First-principles data

Ba3CrN3 (P63/m), holes by r²SCAN + spin-orbit coupling (remark: The undoped crystal's own electrons and holes change the coefficient by 10 μV/K or more up to 10²⁰ per cm³ at 300 K, up to 10²¹ at 600 K and up to 10²¹ at 900 K, and the second set's often at heavier doping and lower temperature too. Those values, of which some even have their sign reversed, hang on the overlap, and on giving electrons and holes the same relaxation time. r2SCAN can close a real gap. HSE06 gives these bands no gap) => Seebeck coefficient at 600 K (doping 1e+18 per cm³) -21 μV/K, Seebeck coefficient at 600 K (doping 1e+19 per cm³) -21 μV/K, Seebeck coefficient at 600 K (doping 1e+20 per cm³) -21 μV/K, Seebeck coefficient at 600 K (doping 1e+21 per cm³) -27 μV/K
trigonal Rb2NaRhH6 (P-3m1), absolute temperature 300 K by DFT (r2SCAN) => median free path (heat carriers) 18 nm, median speed (heat carriers) 1.9 km/s, median lifetime (heat carriers) 10 ps
9R-BaMnO3 (R-3m) by hybrid DFT (HSE06) => electronic permittivity 5.21, refractive index 2.28, birefringence 0.332, reflectance below the gap 0.153, electronic polarisability 9.05 Å³ per formula unit
hexagonal W2MoSe6 (P-6m2) by r²SCAN+rVV10 => computed least direct gap with spin-orbit coupling 1.10 eV
orthorhombic AlNbO4 (aluminum niobate) (Pbcn) by DFT (r2SCAN) => rms displacement at 298 K (Al, a) 0.065 Å, rms displacement at 298 K (Al, b) 0.058 Å, rms displacement at 298 K (Al, c) 0.056 Å, rms displacement at 298 K (Nb, a) 0.054 Å, rms displacement at 298 K (Nb, b) 0.054 Å, rms displacement at 298 K (Nb, c) 0.060 Å
stibnite antimony trisulfide, absolute temperature 300 K by r²SCAN+rVV10 => lattice thermal conductivity (a) 0.59 W/(m K), lattice thermal conductivity (b) 2.8 W/(m K), lattice thermal conductivity (c) 0.97 W/(m K); vs experimental value: thermal conductivity 1.3 W/(m K) (300 K)
monoclinic C12H6N4O2Zn (Pc) by r²SCAN+rVV10 and r²SCAN (remark: signs depend on the cell's orientation) => piezoelectric stress coefficient (e11) 0.10 C/m², piezoelectric stress coefficient (e12) -0.15 C/m², piezoelectric stress coefficient (e13) -0.04 C/m², piezoelectric stress coefficient (e15) 0.04 C/m², piezoelectric stress coefficient (e24) 0.01 C/m², piezoelectric stress coefficient (e26) -0.09 C/m²
Sm3GaO6 (Cmc21) by DFT (r2SCAN) => strongest infrared line 312 cm-1, strongest infrared line's intensity 1441 km/mol, total infrared intensity 7506 km/mol, highest polar longitudinal frequency 668 cm-1